First-principles data

Zr₂Ca₂Li₃NaF₁₆ [#81]
functional: HSE06
mean atomic volume: 12.0 Å³ per atom

Sc3Ti2Ge3 [P63/mcm]
functional: PBEsol
mean atomic volume: 17.7 Å³ per atom

pyrite-type RhTe₂
functional: r²SCAN+rVV10
mean atomic volume: 22.6 Å³ per atom
observed: volume 22.27 Å³/atom (diffraction)

Ru2TlAs2 [I4/mmm]
functional: r2SCAN
mean atomic volume: 22.0 Å³ per atom

Al₇GeV₇BO₂₈ [#1]
functional: HSE06
mean atomic volume: 11.2 Å³ per atom

Ta₂C [#60]
functional: r2SCAN
mean atomic volume: 13.8 Å³ per atom
observed: Ta2C (P-3m1): volume 13.77 Å³/atom (293 K, diffraction)

GaGeS [#166]
functional: optB86b-vdW
mean atomic volume: 22.6 Å³ per atom

Ru₂ZrSi₂ [#139]
functional: r2SCAN
mean atomic volume: 15.5 Å³ per atom